DFT results

Q: What does PBEsol give for RuAgCu2 (P4/mmm)?
A: The cell volume per atom is 13.2 Å³ per atom.

Q: What does r2SCAN give for D022 tantalum trialuminide?
A: The cell volume per atom is 15.6 Å³ per atom.
As measured, it has a volume of 15.75 Å³/atom (293 K, diffraction).

Q: What does PBEsol give for hexagonal indium mononitride (uniaxial [0001] strain of +0.5%)?
A: The unit-cell edge length a is 3.536 Å, the lattice constant c is 5.749 Å, the crystallographic density D$_x$ is 6.873 g/cm³, the mean nearest-neighbor separation is 2.160 Å, the shortest In–neighbor distance in the first coordination shell is 2.160 Å and the distance from In to its farthest first-shell neighbor is 2.170 Å.
In experiments on unstrained InN (P63mc), a = 3.53, c = 5.69 Å. In experiments on unstrained InN (wurtzite, P63mc), the density is 6.813 g/cm³ (300 K, X-ray density).

Q: What does r2SCAN give for zinc-blende AlAs (F-43m) (-0.8% biaxial strain in the (111) plane)?
A: The computed minimum vertical band gap is 2.696 eV.
When unstrained AlAs (zincblende, F-43m) is measured, the smallest direct gap is 3.0 eV.

Task: estimate the PBEsol result for Ti (titanium) (Fm-3m) (biaxial ε$_∥$ = -0.8%, (111) plane).
Answer: bulk resistivity at room temperature 35.5 micro-ohm cm
Measurements on unstrained Ti (phase not stated) find a resistivity of 42 μΩ cm (293 K, pure bulk).

Q: What does PBEsol give for AuCu3-type Pt$_3$Y?
A: The mean density of states in a window of roughly ±0.2 eV centred on E$_F$ is 0.685 states/eV per atom, the avg. Fermi velocity v$_F$ is 4.065 10⁵ m/s, the orientationally averaged unscreened plasma frequency is 5.042 eV and the directionally averaged resistivity–mean free path product is 10.16 10⁻¹⁶ Ω m².

Q: What does PBEsol give for rutile germanium oxide (P4$_2$/mnm) (biaxial ε$_∥$ = -2.4%, (001) plane)?
A: The strain along the (001) plane normal is 1.667 %.

Task: estimate the HSE06@PBE result for γ-magnesium orthogermanate.
Answer: computed minimum vertical band gap 5.136 eV
Experimentally, Mg2GeO4 (spinel, Fd-3m) has an optical gap of 5.1 eV (film, spectroscopic ellipsometry).

Q: What does PET-OMAD-S (machine-learned potential) give for Cu4I3Cl (P-43m)?
A: The cell volume per atom is 24.3 Å³ per atom.

Task: estimate the PBEsol on HSE06 bands + spin-orbit coupling result for cubic BAs (F-43m) (-1.2% biaxial strain in the (001) plane).
Answer: one-third of the trace of the electron mobility tensor at 300 K 1619 cm² V⁻¹ s⁻¹, average electron mobility μ$_e$ parallel to the strain plane at 300 K 1297 cm² V⁻¹ s⁻¹, μ$_n$ (300 K, normal to strain plane) 2264 cm² V⁻¹ s⁻¹, direction-averaged hole drift mobility at 300 K 4431 cm² V⁻¹ s⁻¹, mean mobility of holes parallel to the strained plane at 300 K 4320 cm² V⁻¹ s⁻¹ and hole mobility μ$_h$ normal to the plane of strain at 300 K 4654 cm² V⁻¹ s⁻¹

Task: estimate the PBEsol result for zinc blende copper monobromide.
Answer: cell volume per atom 21.8 Å³ per atom
When CuBr (F-43m) is measured, the volume is 23.03 Å³/atom (diffraction).

Q: What does PBEsol give for WHfSi (P3m1)?
A: The cell volume per atom is 17.4 Å³ per atom.

Q: What does PET-OMat-S (machine-learned potential) give for LaB$_6$ (lanthanum hexaboride) (Pm-3m) (under 10 GPa pressure)?
A: The cell volume per atom is 9.7 Å³ per atom.
In the lab, LaB6 (Pm-3m) at ambient pressure shows a volume of 10.26 Å³/atom (diffraction).

Q: What does PBEsol give for AlGa$_3$As$_4$ (P-4m2)?
A: The cell volume per atom is 22.7 Å³ per atom.

Q: What does LAK give for B1 strontium monosulfide?
A: The orientationally averaged effective hole mass (harmonic average) is 0.605 m_0.

Task: estimate the LDA result for NiAs-type CuSn (uniaxial [0001] strain of +1%).
Answer: mean density of states in a window of roughly ±0.2 eV centred on E$_F$ 0.322 states/eV per atom, avg. Fermi velocity v$_F$ 11.62 10⁵ m/s and ΔE vs. the undeformed cell 0.651 meV per atom

Q: What does r2SCAN give for AlB2-type magnesium diboride?
A: The frequency of the lowest Γ-point optical mode (negative values denote imaginary frequencies) is 340.7 cm^-1, the ab-plane electron-phonon resistivity at 300 K is 6.652 micro-ohm cm, the phonon-limited resistivity along the c axis at 300 K is 6.407 micro-ohm cm, the EPC constant λ is 0.683 and the electron mean free path at 300 K is 18.36 nm.
Measurements on it find a resistivity of 10 μΩ cm (AlB2 type, 300 K, clean sample), a resistivity of 8 μΩ cm (AlB2 type, 273 K) and an electron–phonon coupling constant of 0.89 (polycrystal, 87.7% dense, by McMillan's formula, McMillan formula with Tc = 39 K).

Task: estimate the rSCAN result for AlAgLi$_2$ (F-43m).
Answer: cell volume per atom 15.5 Å³ per atom
In the lab, it shows a volume of 16.00 Å³/atom (diffraction).

Q: What does LDA give for Al$_2$GaP$_2$As (P3m1)?
A: The effective mass of electrons is 0.33 m_0.

Task: estimate the PBEsol result for Al$_2$LaGe$_2$ (P-3m1).
Answer: cell volume per atom 22.0 Å³ per atom
In the lab, it shows a volume of 22.43 Å³/atom (diffraction).

Q: What does PBE+D3 give for B3 zinc monoxide (biaxial ε$_∥$ = +3%, (111) plane)?
A: The cell volume per atom is 12.7 Å³ per atom.
Measurements on unstrained ZnO (P63mc) find a volume of 11.90 Å³/atom (293 K, diffraction).

Q: What does LDA give for wurtzite zinc(II) sulfide (P6$_3$mc)?
A: The cell volume per atom is 18.7 Å³ per atom.
Measurements on ZnS (P63mc) find a volume of 19.81 Å³/atom (diffraction).

Task: estimate the HSE06 result for cubic dirubidium telluride (uniaxial [001] strain of -3%, laterally clamped).
Answer: computed minimum vertical band gap 2.857 eV

Task: estimate the PBE result for SbCuS2 (P3m1).
Answer: orientationally averaged effective hole mass (harmonic average) 0.440 m_0, shear modulus (VRH average) 27.52 GPa, VRH Young's modulus 72.74 GPa, C$_{11}$ 112.3 GPa and C$_{12}$ 43.92 GPa